Crystal & Space group & Case & Theory & Computed energy band gap [eV] & experimental value \\
\hline
AgCl$_{3}$Zn & No. 162 & - & evGW0@r²SCAN & 4.77 & - \\
Al$_{2}$Ir & No. 47 & - & HSE06 hybrid DFT & 0.00 & - \\
TlCu2BSe4 & I-4, tetragonal & - & GW (G0W0 from r²SCAN) & 0.43 & - \\
CsHI$_{2}$ & No. 15 & - & HSE06 hybrid DFT & 4.90 & - \\
BiLi$_{3}$Se$_{4}$ & No. 65 & - & HSE06 hybrid DFT & 0.00 & - \\
zinc-blende CdS & F-43m & -2% uniaxial strain along [110] & SOGGA11-X & 3.83 & unstrained CdS (sphalerite, F-43m): band gap = 2.42 eV (298 K) \\
Ca$_{5}$SSe$_{4}$ & No. 71 & - & HISS & 3.47 & - \\
NaLiMgTe2 & P3m1 & - & ωB97X & 7.08 & - \\
CuGaO$_{6}$W$_{2}$ & No. 146 & - & HSEsol+SOC & 0.00 & - \\
AlInSb$_{2}$ & No. 115 & - & r²SCAN+D3(BJ) & 0.94 & - \\
Co$_{3}$Fe$_{2}$Ga$_{2}$Rh & No. 69 & - & r2SCAN meta-GGA & 0.00 & - \\
Ag8SF6 & R-3 & +1.5% biaxial strain in the (10-10) plane & r²SCANh+SOC & 0.97 & - \\
Rh3AuAl4 & P4/mmm & - & DFT-LDA & 0.00 & - \\
hexagonal tungsten carbide & No. 187 & +6.75% [0001]/[11$\bar{2}$0] shear strain & GW (G0W0 from PBEsol) & 0.00 & unstrained WC (P-6m2): band gap = 0 eV (a metal, no gap) \\
As$_{2}$BeMgP$_{2}$Sn$_{2}$ & No. 1 & (001)-plane biaxial strain: +3% & DD-r²SCANH & 1.37 & - \\
Pd9Al2Cd & P-3m1 & on the lattice of Pd9CdIn2 & GGA-PBEsol & 0.00 & - \\
S$_{3}$Te$_{4}$Zn$_{7}$ & No. 44 & +1.5% [001]/[100] shear strain & DD-r²SCANH & 1.74 & - \\
HfSiZr & No. 129 & - & HSE06 hybrid DFT & 0.00 & - \\
Pt2Br5ClI2 & Cm & - & HSE06+D3(BJ) & 1.03 & - \\
GaAlBiSb & Cc & +4.5% shear strain between [001] and [010] & HISS & 0.73 & - \\
CaMg$_{2}$S$_{3}$ & No. 71 & - & HSEsol & 3.99 & - \\
MgO & P63/m & - & AK13 & 5.97 & MgO (rock-salt, Fm-3m): band gap = 7.8 eV (approximate) \\
LiGaTe$_{2}$ (lithium gallium telluride) & No. 156 & same cell size and shape as LiAlTe$_{2}$ & HSE03 & 0.18 & unstrained LiGaTe2 (I-42d): band gap = 2.41 eV \\
Mg3CdSe4 & Cmmm & - & HSE06 hybrid DFT & 1.62 & - \\
Ga$_{4}$PtRu$_{2}$ & No. 139 & - & BEEF-vdW & 0.00 & - \\
BP$_{2}$Ti$_{6}$ & No. 189 & - & r2SCAN meta-GGA & 0.00 & - \\
1T-zirconium ditelluride & - & +3% uniaxial deformation along [11$\bar{2}$0] & HSEsol & 0.00 & - \\
4H-germanium & - & - & r2SCAN meta-GGA & 0.27 & - \\
RaAuSeF & P4/nmm & - & HSE06 hybrid DFT & 1.08 & - \\
NbRh$_{2}$Zn & No. 123 & same cell size and shape as MoRh$_{2}$Zn & HSE06 hybrid DFT & 0.00 & - \\
Hf$_{4}$Se$_{3}$Te & No. 5 & - & optB88-vdW & 0.00 & - \\
ZnNbF6 & P312 & at 15 GPa & r2SCAN meta-GGA & 0.00 & - \\